Simulation summary

B2 CaPd by PBEsol → product of λ and the phonons' mean square energy 28 meV², logarithmic mean energy of the phonons that couple 8.9 meV
Be1 Nb1 Si1 (space group P-6m2) by PBEsol → logarithmic mean energy of the phonons that couple 21.9 meV, London penetration depth without defects 42 nm, coherence length without defects 1549 nm, product of λ and the phonons' mean square energy 368 meV²
Au1 Cs1 F1 Rb1 (space group Cmcm) by r2SCAN+rVV10 → theoretical least direct gap 2.44 eV
Au1 Ca1 Zn1 (space group Pnma) by r²SCAN → share of sunlight that a flat surface absorbs 32 %, plasmonic quality −ε1/ε2 at 250 nm 0.00, reflectance at 250 nm 31 %, transmittance of daylight through a film 10 nm thick 27 %, contrast of the reflectance between polarisations at 250 nm 3 points
TlBiTe2 (thallium bismuth telluride) (space group R-3m) by r²SCAN → net moment 0.00 μB/atom
tetragonal KN3 (space group I4/mcm) by r²SCAN → volume 16.3 Å³/atom; vs measured: volume 16.62 Å³/atom (diffraction)
RbRh2As2 (space group I4/mmm) by r2SCAN+rVV10 → volume 22.1 Å³/atom
Bi2 Li3 Y1 (space group P-3m1) by r²SCAN → highest vibration at Γ, without the longitudinal shift 370 cm⁻¹
Ce1 Ir1 Sb1 (space group P3m1) by r²SCAN → theoretical band gap 0.00 eV
B16 Ba7 O31 (space group P1) by r²SCAN → electronic permittivity 2.63, lowest optical vibration at Γ 8 cm⁻¹, highest vibration at Γ, with the longitudinal shift 1580 cm⁻¹
Na6MgCH4Cl8 (space group F-43m) by HSE06 → theoretical least direct gap 6.40 eV
CoGa10 (space group P4/mmm) by r²SCAN → net moment 0.00 μB/atom